DFT results

## PtBi2 (P31m)
SevenNet-l3i5 (machine-learned potential) results
volume per atom: 27.0 Å^3/atom
measured: PtBi2 (Pa-3): volume = 25.08 Å³/atom (diffraction)